tetragonal lanthanum palladium aluminum silicide La$_2$Pd$_4$Al$_3$Si (P-4m2)
functional: SevenNet-0 (machine-learned potential)
frequency of the lowest Γ-point optical mode (negative values denote imaginary frequencies): 11.08 cm⁻¹

C26H12Br4GaS14 (P21/m), -0.8% biaxial strain in the (001) plane
functional: HSE06+D3(BJ)
atomic volume: 15.4 Å³ per atom
expt.: unstrained C26H12Br4GaS14 (P21/m): volume = 16.26 Å³/atom (298 K, diffraction)

monoclinic SnHgCu$_2$S$_3$Se (Cm)
functional: DFT-LDA
remark: doubtful: it includes the strain energy of another functional's geometry
ΔH$_f$: -0.37 eV per atom

monoclinic intermetallic Sr$_2$Pd$_2$Ag (C2/c)
functional: rVV10
remark: doubtful: it includes the strain energy of another functional's geometry
ΔH$_f$: -0.55 eV per atom